Calculated properties

At the SevenNet-0 (machine-learned potential) level, wurtz-stannite CdCu₂S₄Si (+1.5% [010] uniaxial strain) shows an average volume per atom of 19.7 Å3/atom. As measured, unstrained CdCu2S4Si (Pmn21) has a volume of 19.24 Å³/atom (diffraction).
According to DFT (LDA), ZrTiPt2Si2 (P-4m2) (-1.5% biaxial strain in the (001) plane) has an average volume per atom of 17.1 Å3/atom.
At the HSE06+D3(BJ) level, Rh3P3I5Cl (P31m) shows an average volume per atom of 23.5 Å3/atom.
At the hybrid DFT (HSE06) level, C₃NZr₄ (Pm3̄m) shows an average volume per atom of 12.6 Å3/atom.
At the r2SCAN+SOC level, ordered Mg₀.₈Zn₀.₂S₀.₆Se₀.₄ (R3m) shows an average volume per atom of 23.4 Å3/atom.
At the DFT (r2SCAN) level, Mo₂NiPtTi₈ (I4/mmm) (+0.75% isotropic strain within the (100) plane) shows an average volume per atom of 15.8 Å3/atom.
According to DFT (PBEsol), Cu₂O₂S₂Sr₂Zn (I4/mmm) has an average volume per atom of 15.2 Å3/atom.
According to PBEsol+D3(BJ), AgCl₃Na₂ (Immm) has an average volume per atom of 20.2 Å3/atom.
According to AM05, ordered CaIn₀.₅Ga₀.₅N (P4mm) (pressurized to 3 GPa) has an average volume per atom of 16.2 Å3/atom.
According to PET-MAD-S 1.6 (machine-learned potential), OSSb (I4/mmm) (+2% [110] uniaxial strain) has an average volume per atom of 17.7 Å3/atom.
According to DFT (LDA), hexagonal molybdenum phosphide (+2.4% [11̄00] uniaxial strain) has an average volume per atom of 14.1 Å3/atom. In the lab, unstrained MoP (P-6m2) shows a volume of 14.35 Å³/atom (diffraction).
According to DFT (r2SCAN), barium thioaluminate (BaAl₂S₄) (I422) has an average volume per atom of 25.7 Å3/atom.
According to BEEF-vdW, Al₃AsInN₃ (P3m1) has an average volume per atom of 14.7 Å3/atom.
At the SCAN level, Pd₃S₂ (R32) shows an average volume per atom of 16.9 Å3/atom.
At the DFT (PBEsol) level, Ag₂CdSSnTe₃ (Cm) shows an average volume per atom of 30.2 Å3/atom.
At the mBEEF level, ordered In₀.₅Al₀.₅P₀.₅Sb₀.₅ (P222₁) shows an average volume per atom of 27.2 Å3/atom.
At the PET-MAD-S 1.6 (machine-learned potential) level, Ru3As7P5 (P1) (+2% uniaxial strain along [010]) shows an average volume per atom of 17.9 Å3/atom.
According to SevenNet-0 (machine-learned potential), MnRuNiAl (F-43m) (+1.5% uniaxial strain along [001]) has an average volume per atom of 12.8 Å3/atom.
At the DFT (PBEsol) level, CuPd2Al4 (Cmmm) shows an average volume per atom of 14.9 Å3/atom.
At the DFT (r2SCAN) level, h-magnesium oxide (P6₃/mmc) (pressurized to 2 GPa) shows an average volume per atom of 10.8 Å3/atom. Experimentally, MgO (Fm-3m) at ambient pressure has a volume of 9.34 Å³/atom (diffraction).
According to DFT (PBEsol), Cr₂MnMo₃V₆ (Cmmm) (+2.4% [010] uniaxial strain) has an average volume per atom of 13.0 Å3/atom.
According to HISS+SOC, Ir₇Ti (Fm3̄m) (+1% isotropic strain within the (001) plane) has an average volume per atom of 14.1 Å3/atom.
According to DFT (r2SCAN), AgCuGa₂STe₃ (Cm) (-1.5% isotropic strain within the (001) plane) has an average volume per atom of 26.1 Å3/atom.
According to rSCAN, L12 Ir₃Ti (pressurized to 2 GPa) has an average volume per atom of 14.3 Å3/atom. Measurements on Ir3Ti (Pm-3m) at ambient pressure find a volume of 14.21 Å³/atom (diffraction).
At the DFT (r2SCAN) level, Cs₂I₂K₂O (I4/mmm) shows an average volume per atom of 40.6 Å3/atom.
According to PET-OMat-S (machine-learned potential), GeIrMgRu (F4̄3m) has an average volume per atom of 14.3 Å3/atom.
At the DFT (PBEsol) level, tin diselenide (SnSe₂) (I4̄2d) (-4.5% [110] uniaxial strain) (remark: doubtful: it relaxed to a cell whose proportions differ from the given one's by over 8%) shows an average volume per atom of 29.3 Å3/atom. Experiment gives unstrained SnSe2 (P-3m1) a volume of 25.74 Å³/atom (diffraction).
According to PET-MAD-S 1.6 (machine-learned potential), ordered Ba₀.₅Ca₀.₅AuP (P3̄m1) has an average volume per atom of 23.2 Å3/atom.
At the DFT (PBEsol) level, Mn2RhGe (P4/mmm) shows an average volume per atom of 12.7 Å3/atom.
According to BEEF-vdW, Co₂HfZnZr (C2) has an average volume per atom of 15.8 Å3/atom.
According to rev-vdW-DF2, AuCuInZr (F4̄3m) has an average volume per atom of 18.2 Å3/atom.
According to r2SCAN+rVV10, gallium germanium telluride (GaGeTe) (C2/m) has an average volume per atom of 27.7 Å3/atom.